a Pourbaix diagram (r2SCAN+rVV10, with tabulated energies of ions and oxides) predicts that the mercury gallium selenide Hg3Ga4Se9 in C2, no. 5 has a maximum percentage of non-O, non-H atoms lost to dissolution or gas evolution at pH 1 from −0.7 to 0.7 V of 81 %, a volume of O-bearing solid corrosion products normalised to the parent volume where the parent is least stable in the −0.7 to 0.7 V window at pH 1 of 0.0 and a max. ΔG_pbx (pH 1, −0.7 to 0.7 V) of 0.59 eV/atom.
a Pourbaix diagram (r2SCAN+rVV10, with tabulated energies of ions and oxides) predicts that the cesium silver gold telluride CsAg2AuTe2 in P-1, no. 2 has a maximum percentage of non-O, non-H atoms lost to dissolution or gas evolution at pH 1 from −0.7 to 0.7 V of 78 %, a volume of O-bearing solid corrosion products normalised to the parent volume where the parent is least stable in the −0.7 to 0.7 V window at pH 1 of 0.0 and a max. ΔG_pbx (pH 1, −0.7 to 0.7 V) of 0.64 eV/atom.